Computed values

TaVO5 (010) [P2_1/m, monoclinic], 3.7 Å film by GGA-PBEsol => VBM depth below vacuum 6.88 eV
Al6As2PSb3 [P31m, trigonal] by GGA-PBEsol => hole effective mass (harmonic mean over directions) 0.245 m0, E_mix (ref. Al2AsSb and Al2PSb, both P3m1) -1.142 meV/atom
Sn2SSe [Pmc2_1, orthorhombic] by GGA-PBE => calculated E_g (direct) 0.788 eV
Ba2ZrTaO6 [Cmmm], Na substituting for Ba, 1 in 6 by r²SCAN => mean density of states in a window of roughly ±0.4 eV centred on E_F 0.159 states/eV per atom
Cr3Si-type triniobium aluminide by PET-OMat-S (machine-learned potential) => Voigt–Reuss–Hill shear modulus 29.58 GPa, aggregate Young's modulus Y (VRH) 83.03 GPa, elastic stiffness constant C11 180.0 GPa, elastic stiffness constant C12 125.5 GPa, elastic stiffness constant C44 31.25 GPa, Poisson's ratio (Voigt–Reuss–Hill average) 0.404
Gd4TiO4Se4 [C2/m] by GGA-PBEsol (remark: doubtful) => lattice parameter a 15.72 Å, cell parameter along the b axis 3.725 Å, cell parameter along the c axis 9.595 Å, β angle of the conventional unit cell 117.9 °; vs expt.: a = 15.79, c = 9.664 Å (295 K, powder XRD, on the paper's own axes)
Nb2W3C2N3 [P-6m2, hexagonal], P_C, 1 in 8 by PW91 => mean density of states in a window of roughly ±0.4 eV centred on E_F 0.290 states/eV per atom
PtSnSe (001) [P2_13, cubic], 6.4 Å film by GGA-PBE => surface energy σ 0.32 J m⁻²
zirconia [Pca2_1, orthorhombic] by r²SCAN+D3(BJ)-ATM => volume 11.3 Å3/atom; vs expt.: volume 11.28 Å³/atom (diffraction)
Cu2AlGaO4 [P-3m1], Na substituting for Cu, 1 in 8 by SevenNet-0 (machine-learned potential) => energy of substitution -0.88 eV
tetragonal lanthanum niobate (001), 8.8 Å film by GGA-PBE => surface energy σ 0.62 J m⁻²
GeBi2Te4 [R-3m, rhombohedral], nanosheet, 1 layer by PW91 => VBM depth below vacuum 5.23 eV
Ni4GeSi (100) [Pmn2_1, orthorhombic], 3.7 Å film by LDA (remark: doubtful: it includes the strain energy of another functional's geometry) => surface energy σ 2.33 J m⁻²
rhombohedral BiAlO3 (11-20), 10.7 Å film by r²SCAN => VBM depth below vacuum 6.07 eV
cubic strontium fluoride (110), 10.4 Å film by PW91 => CBM depth below vacuum 1.14 eV
Pb2SnSe3 (100) [Immm, orthorhombic], 8.5 Å film by r²SCAN => surface energy σ 0.24 J m⁻²